First-principles data

InGaSb in P63/mmc, no. 194; TM; calculated energy gap 0.00 eV
BeMg3TeS3 in R3m, no. 160; HSE; calculated energy gap 2.76 eV
Ca2PI in R3m, no. 160; AM05; calculated energy gap 1.72 eV
K2CdGeCl6 in R3; DD-r2SCANH; calculated energy gap 4.30 eV
Cs2MgPbCl6 in Fm-3m, no. 225; WC; calculated energy gap 3.64 eV
CsKSbF6 in P3m1, no. 156; HSE; calculated energy gap 0.00 eV
RbTe in Pbam, no. 55, using the CsTe cell parameters; HSE; calculated energy gap 1.58 eV
EuMn2As2 in P-3m1; HSE (remark: not the ground state); calculated energy gap 0.00 eV
Sb2Se2Te in R-3m, -3% uniaxial strain along [11-20]; rVV10 (remark: doubtful: the gap is so narrow that the bands may be crossed or inverted); calculated energy gap 0.11 eV
HfAuIn in F-43m, no. 216; MS2; calculated energy gap 0.36 eV
Sc2ZrGa in Pmm2, no. 25; r²SCAN; calculated energy gap 0.00 eV
Rh2AgIn3 in P4/mmm, no. 123; LDA; calculated energy gap 0.00 eV
3C-AlN, uniaxial ε_[111] = +1.5%, ε_⊥ = 0; QSGW; calculated energy gap 5.68 eV [experimental value: unstrained AlN (zincblende, F-43m): band gap = 5.34 eV]
CsTl2BiF6 in R3, no. 146; r²SCAN; calculated energy gap 4.43 eV
ScCoAl2 in P4/mmm, no. 123; PBEsol+SOC; calculated energy gap 0.00 eV
TiAl in Pm-3m, no. 221, using the FeAl cell parameters; GW (G0W0@PBEsol); calculated energy gap 0.00 eV [experimental value: unstrained TiAl (P4/mmm): band gap = 0 eV (metallic, no gap)]
C2H3AgClN in P21/m, no. 11, pressurized to 6 GPa; TASK; calculated energy gap 3.58 eV
NbCu5 in F-43m, no. 216; HSE; calculated energy gap 0.00 eV
SrCuO2 in P4/mmm, no. 123, using the SrAgO2 cell parameters; GGA-PBEsol; calculated energy gap 0.00 eV [experimental value: SrCuO2 (Cmcm): optical gap = 1.42 eV (roughly, for light polarised along the Cu–O chains, at 300 K, by optical absorption and photoreflectance, on a single crystal)]
CaIn2TiO6 in R3, no. 146, pressurized to 6 GPa; DD-r2SCANH; calculated energy gap 5.42 eV
KLiZnTe2 in P3m1, no. 156; LDA+U; calculated energy gap 0.83 eV
CdB2PbO6 in R-3, no. 148, (10-10) in-plane biaxial strain of -1.2%; M06-SX; calculated energy gap 3.45 eV
In6NPSb4 in Pmm2; SOGGA; calculated energy gap 0.00 eV
Ca2AlSi in Amm2, on the lattice of Ca2GaSi; HSE; calculated energy gap 0.00 eV
Ag2ZnGeSeTe3 in Cm, no. 8, using the Ag2CdGeSeTe3 cell parameters; GGA-PBEsol; calculated energy gap 0.00 eV
WCu4 in I4/mmm; r2SCAN+SOC; calculated energy gap 0.00 eV
MoCuZn in P4mm, no. 99; HISS+SOC; calculated energy gap 0.00 eV
Al5N2P3 in R3m, no. 160, uniaxial ε_[11-20] = -2.4%, ε_⊥ = 0; HSE; calculated energy gap 0.40 eV
Y4Se3O4 in Amm2, no. 38, using the La4Se3O4 cell parameters; HSE (remark: doubtful: the k-mesh, or the interpolation on it, may be too coarse); calculated energy gap 1.12 eV
Hf8Rh2AgAu in I4/mmm, no. 139, (110) in-plane biaxial strain of -2%; HSE; calculated energy gap 0.00 eV
CaFe2Si2 in I4/mmm, no. 139, uniaxially strained by +2% along [100]; HSE; calculated energy gap 0.00 eV
Ag2NiSi in P63/mmc, no. 194; HSE; calculated energy gap 0.00 eV